{"compound": "monoclinic indium monosulfide (InS)", "space_group": "C2/m", "system": "biaxial ε∥ = -0.5%, (001) plane", "method": "r2SCAN+rVV10", "remark": "without LO-TO splitting", "highest optical phonon frequency at Γ [cm^-1]": 304, "observed": "unstrained InS (Pnnm): highest zone-centre phonon 317.6 cm⁻¹ (single crystal, 300 K, Raman scattering)"}
{"compound": "monoclinic silica (SiO₂)", "space_group": "C2", "method": "DFT-PBEsol", "remark": "without LO-TO splitting", "highest optical phonon frequency at Γ [cm^-1]": 1181, "observed": "SiO2 (rutile (stishovite), P42/mnm): highest zone-centre phonon 967 cm⁻¹ (Raman scattering)"}